r²SCAN predicts that Hf5TeS3 (Cm) has a V/N of 20.5 Å³/atom. As measured, K2UO4 (I4/mmm) has a volume of 17.62 Å³/atom (diffraction). r²SCAN gives K2UO4 (Cmmm) a V/N of 21.3 Å³/atom. In experiments on unstrained URhAl (P-62m), the volume is 18.79 Å³/atom (diffraction). GGA-PBEsol gives URhAl (P-62m) (+0.75% [0001] uniaxial strain) a V/N of 17.9 Å³/atom. r²SCAN predicts that W2Pt3 (I4/mmm) has a V/N of 15.4 Å³/atom.